Simulation summary

DFT (r2SCAN) run on Mg₅ZnO₆ [C2/m], neutral vacancy on the Mg sublattice (V_Mg) (site 3 of 3), relative to the pure elements, supercell of 24 atoms finished: ΔE_f = 8.94 eV
optB88-vdW run on WS₂ [P6₃/mmc], 2D form, 2-layer slab finished: ionization potential (IP) = 5.52 eV; vs measured: WS2 (R3m): ionisation energy = 5.74 eV (film, 1 layer)
DFT (PBEsol) run on MnSbS₂Br [C2/m] finished: atomic volume = 22.0 Å3/atom; vs measured: volume = 23.38 Å³/atom (diffraction)
DFT (PBEsol) run on CuGa₂SiN₄ [P-6m2], (11-20) face, 8.0 Å thick film finished: γ_surf = 1.72 J/m^2